DFT results

With r2SCAN, we obtain for Ga-site Mg (site 1 of 3) in monoclinic ordered Ga<sub>0.5</sub>Al<sub>0.5</sub>As<sub>0.5</sub>Sb<sub>0.5</sub> [Cm] (1 out of 9) a unit-cell edge length a of 18.33 Å, a b lattice parameter of 4.184 Å, a c of 8.364 Å, a doped-site bond distance d<sub>avg</sub>, averaged over the 4 nearest neighbours of 2.669 Å and a per-atom volume change ΔV/V<sub>0</sub> of 0.747 %.
Calculations on orthorhombic ordered Ga<sub>0.6</sub>Al<sub>0.4</sub>P<sub>0.6</sub>Sb<sub>0.4</sub> [Imm2] with HSE06 yield a unit-cell edge length a of 4.056 Å, a b lattice parameter of 4.054 Å, a c of 28.69 Å, a ρ of 4.221 g/cm3, an average nearest-neighbor distance of 2.467 Å and a mean bond length at the Ga site for 4-fold coordination of 2.475 Å.
With r2SCAN, we obtain for Mn substituting for Cd in CdAs2 [I4122] (1 in 16) a unit-cell edge length a of 8.039 Å, a c of 4.693 Å, a doped-site bond distance d<sub>avg</sub>, averaged over the 4 nearest neighbours of 2.649 Å and a per-atom volume change ΔV/V<sub>0</sub> of -0.640 %.
Calculations on monoclinic Te<sub>3</sub>Zr [P2<sub>1</sub>/m] with r2SCAN+D3(BJ) yield a unit-cell edge length a of 5.917 Å, a b lattice parameter of 3.955 Å, a c of 10.20 Å, a ρ of 6.654 g/cm3, an average nearest-neighbor distance of 2.870 Å and a conventional-cell β of 97.70 °. In the lab, Te3Zr (P21/m) shows a = 5.89, b = 3.93, c = 10.09 Å (monoclinic Te3Zr chain structure, on the paper's own axes) and a density of 6970 kg/m³.
Calculations on SbS2 [C2/m] with HSE06+D3 yield a unit-cell edge length a of 13.67 Å, a b lattice parameter of 3.921 Å, a c of 5.477 Å, a ρ of 4.443 g/cm3, an average nearest-neighbor distance of 2.304 Å and a conventional-cell β of 108.8 °.
Calculations on In-site Zn (3-fold site) in hexagonal Ba<sub>3</sub>In<sub>5</sub> [P6<sub>3</sub>/mmc] (1 out of 20) with r2SCAN yield a unit-cell edge length a of 6.411 Å, a c of 15.24 Å, a doped-site bond distance d<sub>avg</sub>, averaged over the 3 nearest neighbours of 2.783 Å and a per-atom volume change ΔV/V<sub>0</sub> of -0.646 %.
With PBEsol, we obtain for triclinic O<sub>9</sub>S<sub>2</sub>U [P-1] a unit-cell edge length a of 6.610 Å, a b lattice parameter of 6.878 Å and a c of 8.106 Å. As measured, it has a = 6.478, b = 6.842, c = 8.001 Å (on the paper's own axes).
Calculations on hexagonal As<sub>4</sub>Ca<sub>3</sub>P<sub>2</sub>Sr<sub>3</sub> [P-62m] with r2SCAN yield a unit-cell edge length a of 7.981 Å and a c of 6.065 Å.
Calculations on vanadium-site Mo in tetragonal N<sub>4</sub>Ti<sub>4</sub>V [I4/m] (1 out of 4) with PBEsol yield a unit-cell edge length a of 6.546 Å, a c of 4.216 Å, a doped-site bond distance d<sub>avg</sub>, averaged over the 4 nearest neighbours of 2.108 Å and a per-atom volume change ΔV/V<sub>0</sub> of 0.552 %.
With rev-vdW-DF2, we obtain for monoclinic SbSe [Cm] a unit-cell edge length a of 5.709 Å, a b lattice parameter of 14.17 Å, a c of 3.978 Å, a ρ of 5.772 g/cm3, an average nearest-neighbor distance of 2.713 Å and a mean bond length at the Se site for 2-fold coordination of 2.722 Å.
With r2SCAN, we obtain for Ti6Al7 [R-3m] a unit-cell edge length a of 5.134 Å and a c of 27.39 Å.
With r2SCAN, we obtain for Bi substituting for Te in Cu3TaTe4 [P-43m] (1 in 16) a unit-cell edge length a of 5.963 Å, a doped-site bond distance d<sub>avg</sub>, averaged over the 4 nearest neighbours of 2.704 Å and a per-atom volume change ΔV/V<sub>0</sub> of 0.096 %.
With r2SCAN, we obtain for Sc4TeSe3 [Pmmm] a unit-cell edge length a of 3.941 Å, a b lattice parameter of 5.587 Å and a c of 7.885 Å.
With PBEsol, we obtain for orthorhombic AlGaInSb<sub>3</sub> [Amm2] a unit-cell edge length a of 16.39 Å, a b lattice parameter of 5.780 Å, a c of 6.127 Å, a ρ of 6.599 g/cm3, an average nearest-neighbor distance of 2.894 Å and a shortest nearest-neighbor distance of 2.891 Å.
With r2SCAN, we obtain for W substituting for Nb (site 1 of 2) in Nb4ZnAlC2 [P-6m2] (1 in 16) a unit-cell edge length a of 3.125 Å, a c of 13.71 Å, a doped-site bond distance d<sub>avg</sub>, averaged over the 3 nearest neighbours of 2.136 Å and a per-atom volume change ΔV/V<sub>0</sub> of -0.665 %.
Calculations on Mg-site In in double perovskite Ba<sub>2</sub>MgO<sub>6</sub>U (1 out of 4) with PBEsol yield a unit-cell edge length a of 8.398 Å, a doped-site bond distance d<sub>avg</sub>, averaged over the 6 nearest neighbours of 2.117 Å and a per-atom volume change ΔV/V<sub>0</sub> of 2.132 %.
With PBEsol, we obtain for tetragonal AuIn<sub>2</sub> [I4/mcm] (remark: doubtful: the k-mesh, or the interpolation on it, may be too coarse) a unit-cell edge length a of 6.734 Å and a c of 5.719 Å.
Calculations on trigonal AgCsF<sub>6</sub>Zr [P312] with HSE06 yield a unit-cell edge length a of 6.226 Å and a c of 6.114 Å.
Calculations on Te-site Bi in monoclinic ordered HfSe<sub>1.5</sub>Te<sub>0.5</sub> [C2/m] (1 out of 4) with r2SCAN+D3(BJ) yield a unit-cell edge length a of 26.79 Å, a b lattice parameter of 3.760 Å, a c of 6.570 Å, a doped-site bond distance d<sub>avg</sub>, averaged over the 3 nearest neighbours of 2.982 Å and a per-atom volume change ΔV/V<sub>0</sub> of -0.362 %.
Calculations on tetragonal CuGe<sub>3</sub>Pd<sub>4</sub>Sr<sub>2</sub> [P-4m2] with r2SCAN yield a unit-cell edge length a of 4.383 Å and a c of 10.10 Å.
Calculations on monoclinic ordered TaMoSe<sub>3.5</sub>Te<sub>0.5</sub> [Pm] with r2SCAN+rVV10 yield a unit-cell edge length a of 5.914 Å, a b lattice parameter of 3.412 Å and a c of 13.13 Å.
With r2SCAN, we obtain for Ni-site Zn in rhombohedral CNi<sub>3</sub> [R-3c] (1 out of 24) a unit-cell edge length a of 4.573 Å, a c of 12.84 Å, a doped-site bond distance d<sub>avg</sub>, averaged over the 2 nearest neighbours of 2.088 Å and a per-atom volume change ΔV/V<sub>0</sub> of 1.175 %.
With r2SCAN, we obtain for S substituting for P in Mo3P [C2] (1 in 8) a unit-cell edge length a of 10.89 Å, a b lattice parameter of 9.822 Å, a c of 4.817 Å, a doped-site bond distance d<sub>avg</sub>, averaged over the 8 nearest neighbours of 2.469 Å and a per-atom volume change ΔV/V<sub>0</sub> of -0.131 %.
With r2SCAN, we obtain for Al-site Hg in tetragonal AlBa<sub>2</sub> [I4/mmm] (1 out of 9) a unit-cell edge length a of 4.250 Å, a c of 15.16 Å, a doped-site bond distance d<sub>avg</sub>, averaged over the 8 nearest neighbours of 3.558 Å and a per-atom volume change ΔV/V<sub>0</sub> of 0.312 %.
Calculations on HgZnSeTe [P1] with r2SCAN yield a unit-cell edge length a of 4.342 Å, a b lattice parameter of 7.479 Å and a c of 7.512 Å.
Calculations on tetragonal ordered LaPt<sub>2</sub>Ga<sub>1.5</sub>Al<sub>0.5</sub> [P-4m2] with r2SCAN yield a unit-cell edge length a of 4.320 Å and a c of 10.45 Å.
With r2SCAN, we obtain for tetragonal GeLaZr [I4/mmm] a unit-cell edge length a of 4.288 Å and a c of 16.64 Å.
With r2SCAN, we obtain for Zn substituting for Pd (site 3 of 3) in PtPd5GeSi2 [Amm2] (1 in 20) a unit-cell edge length a of 3.495 Å, a b lattice parameter of 11.38 Å, a c of 6.604 Å, a doped-site bond distance d<sub>avg</sub>, averaged over the 11 nearest neighbours of 2.732 Å and a per-atom volume change ΔV/V<sub>0</sub> of -0.413 %.
With r2SCAN, we obtain for Se-site P (site 2 of 3) in trigonal ordered CdS<sub>0.125</sub>Se<sub>0.375</sub>Te<sub>0.5</sub> [P3m1] (1 out of 9) a unit-cell edge length a of 4.438 Å, a c of 29.37 Å, a doped-site bond distance d<sub>avg</sub>, averaged over the 4 nearest neighbours of 2.509 Å and a per-atom volume change ΔV/V<sub>0</sub> of -0.672 %.
With HSE06, we obtain for monoclinic ordered AlP<sub>0.4</sub>As<sub>0.4</sub>Sb<sub>0.2</sub> [Cm] a unit-cell edge length a of 13.34 Å, a b lattice parameter of 4.025 Å, a c of 9.861 Å, a ρ of 3.377 g/cm3, an average nearest-neighbor distance of 2.426 Å and a conventional-cell β of 119.5 °.
Calculations on Si substituting for Sb (site 6 of 7) in InGa3Al3Sb7 [R3m] (1 in 28) with r2SCAN yield a unit-cell edge length a of 4.371 Å, a c of 75.36 Å, a doped-site bond distance d<sub>avg</sub>, averaged over the 4 nearest neighbours of 2.463 Å and a per-atom volume change ΔV/V<sub>0</sub> of -0.990 %.
With PBEsol, we obtain for CdSe [P42/mnm] a unit-cell edge length a of 7.413 Å, a c of 4.330 Å, a ρ of 5.342 g/cm3, an average nearest-neighbor distance of 2.613 Å and a mean bond length at the Se site for 4-fold coordination of 2.643 Å. Measurements on CdSe (P63mc) find a density of 5.66 g/cm³.